Calculated properties

Calculations on Ni3V2O8 (Cmce) with GGA-PBEsol yield an elastic stiffness c33 of 234 GPa, an elastic stiffness c44 of 60.7 GPa and an elastic stiffness c66 of 65.0 GPa.

With HSE06+D3, we obtain for huntite-type yttrium aluminum borate an elastic stiffness c33 of 283 GPa, an elastic stiffness c44 of 77.3 GPa and an elastic stiffness c66 of 104 GPa. Experimentally, it has a C33 of 270.9 GPa (295 K, ultrasonic pulse-echo) and a C44 of 74.9 GPa (295 K, ultrasonic pulse-echo).

Calculations on Be3 Mn4 O12 S1 Si3 (P-43n) with revTPSS yield an elastic stiffness c33 of 157 GPa, an elastic stiffness c44 of 49.3 GPa and an elastic stiffness c66 of 49.3 GPa.

Calculations on Li2GeO3 (Cmc21) with revPBE yield an elastic stiffness c33 of 118 GPa, an elastic stiffness c44 of 49.3 GPa and an elastic stiffness c66 of 34.5 GPa.